According to MACE-MPA-0 (machine-learned potential), InGaNAs (#160) (pressure: 8 GPa) has a volume per atom of 17.9 Å^3/atom. According to PBEsol, zircon thorium germanate (-3% strain along the [100] axis, no transverse cell relaxation) has a total (electronic + ionic) dielectric constant of 13.6. According to r2SCAN, TaReS2Te2 (#44) (-1.5% biaxial strain parallel to (010)) has a N(E) within ~0.4 eV of EF of 0.439 states/eV per atom, a ΔE vs. the undeformed cell of 3.809 meV atom⁻¹ and a mean in-plane normal stress in the tension-positive convention of -1.732 GPa. According to LAK, ordered In0.375Al0.625 (#10) (remark: doubtful: the cells may differ in a second way, such as a distortion that only some of them made, so their differences needn't come from the stated change) has a N(E) within ~0.2 eV of EF of 0.351 states/eV per atom. In experiments on unstrained NaBr (NaCl structure, Fm-3m), the band gap is 7.5 eV (approximate value). According to r2SCAN+rVV10, rocksalt sodium bromide (#225) (+2.4% biaxial strain parallel to (001)) has a calculated E_gap of 4.92 eV. At the GFN1-xTB (tight binding) level, Nb2W2S5TeSe2 (Pm) (+2.25% shear strain between [010] and [100]) (remark: doubtful: it relaxed to a cell whose proportions differ from the given one's by over 8%) shows a calculated E_gap of 0.00 eV. At the PBE+D3(BJ) level, Bi3SbSeTe5 (#8) shows an a-axis lattice constant of 20.13 Å, a b lattice parameter of 4.312 Å, a c of 7.479 Å, a density ρ of 7.549 g cm⁻³, an average nearest-neighbor distance of 3.015 Å and a ∠(a, c) of the conventional cell of 96.81 deg. At the PBE level, HfZrNi2Sn2 (#160) shows a CBM effective mass of 0.50 mₑ. At the LDA level, tin monosulfide (SnS) (#186) (fixed PbS cell) shows a lowest zone-center optical phonon frequency (negative if imaginary) of 41.38 cm⁻¹. At the PET-OMat-S (machine-learned potential) level, PbGe2Si7 (#160) shows a second-order elastic constant C44 of 29.97 GPa. At the LDA level, HfSnS2Se2 (#156) shows a volume per atom of 23.0 Å^3/atom. At the revPBE level, GeSnO4 (Cmmm) shows an enthalpy of formation of -1.37 eV/atom. According to PBEsol, BaPbHf2O6 (#25) (remark: without LO-TO splitting) has a highest optical phonon frequency at Γ of 738 cm⁻¹. In the lab, unstrained Ni3Fe (Pm-3m) shows a volume of 11.14 Å³/atom (diffraction). According to PET-OMat-S (machine-learned potential), Ni3Fe (#59) (+2% biaxial strain parallel to (001)) has a volume per atom of 11.3 Å^3/atom. When SnSe (orthorhombic, Pnma) is measured, the density is 6.18 g/cm³. At the PBEsol level, tin monoselenide (SnSe) (#194) shows a density ρ of 6.158 g cm⁻³, an average nearest-neighbor distance of 2.996 Å, an a-axis lattice constant of 4.066 Å, a c of 7.445 Å and an average distance from the Sn site to its 6 nearest neighbors of 2.996 Å. According to LDA, tetrataenite (NiFe) has a lowest zone-center optical phonon frequency (negative if imaginary) of 228.4 cm⁻¹. According to PBE, t-hafnia (+2% biaxial strain parallel to (001)) has a relative change in the (001) interplanar spacing of -0.699 %. At the revPBE level, BiGaO3 (#148) (remark: doubtful: it relaxed to a cell whose proportions differ from the given one's by over 8%) shows a volume per atom of 14.9 Å^3/atom. According to PBE, KSb2 (#12) has a volume per atom of 39.5 Å^3/atom. According to PBE+D3(BJ), Sn2PtSe6 (#164) has a volume per atom of 23.5 Å^3/atom. In the lab, Cu2ZnGeS4 (stannite, I-42m) at ambient pressure shows a band gap of 2.25 eV (300 K, direct). According to r2SCAN, stannite copper zinc germanium sulfide (#121) (pressure: 4 GPa) has a calculated min. direct gap of 0.977 eV. According to PBE, Ni9Sn2Sb (#139) (remark: doubtful: the average over energy may be far from the value at the Fermi level itself, and can even change the other way) has a N(E) within ~0.4 eV of EF of 0.865 states/eV per atom. According to PBE, SnGeC6 (P-42m) has a second-order elastic constant C13 of 121.5 GPa, a second-order elastic constant C33 of 523.8 GPa, a second-order elastic constant C44 of 178.2 GPa, a Poisson's ratio (Voigt–Reuss–Hill average) of 0.198, a Vickers hardness HV from an empirical formula of 25.10 GPa and a speed of sound (longitudinal, polycrystalline) of 8.788 km s⁻¹. According to PBEsol, FeCo3 (#65) (ε_[001] = +0.75%, uniaxial) has an a-axis lattice constant of 4.957 Å, a b lattice parameter of 6.938 Å, a c of 2.499 Å, a density ρ of 8.988 g cm⁻³, an average nearest-neighbor distance of 2.471 Å and a shortest Fe–X distance (X in the first shell) of 2.471 Å. According to PBEsol, Co3Pt2Ni3 (#115) (-2% biaxial strain parallel to (001)) has a N(E) within ~0.2 eV of EF of 1.260 states/eV per atom, a spin polarization near EF of -61.63 %, a largest single-site spin moment (m_max) of 1.728 μB and a mean in-plane normal stress in the tension-positive convention of -6.197 GPa. According to PBE+D3(BJ), PbBi4Te7 (#164) has a volume per atom of 33.7 Å^3/atom. According to PBE, Ga2AlAs3 (#119) has an elastic Debye temperature θD of 341.5 K. At the PBEsol level, ordered Sn0.5Si0.5O2 (#3) (-4.5% strain along the [010] axis, no transverse cell relaxation) shows an average nearest-neighbor distance of 1.718 Å, a shortest Si–X distance (X in the first shell) of 1.617 Å and a longest Si bond length in the first coordination shell of 1.648 Å. At the rev-vdW-DF2 level, ScGe2SbTe5 (#156) (+1.5% biaxial strain in (0001), no Poisson relaxation) shows an average nearest-neighbor distance of 2.954 Å, a shortest Ge–X distance (X in the first shell) of 2.935 Å and a longest Ge bond length in the first coordination shell of 3.124 Å. At the PBE+D3(BJ) level, Al4N3P (#187) shows a density ρ of 2.829 g cm⁻³, an average nearest-neighbor distance of 1.996 Å, an a-axis lattice constant of 3.456 Å, a c of 10.27 Å and an average distance from the Al site to its 3 nearest neighbors of 1.996 Å. According to PBEsol, ScAl3O6 (Cm) (remark: without LO-TO splitting) has a highest optical phonon frequency at Γ of 791 cm⁻¹. At the revPBE level, ordered Cs0.5K0.5F (#166) shows an enthalpy of formation of -2.86 eV/atom.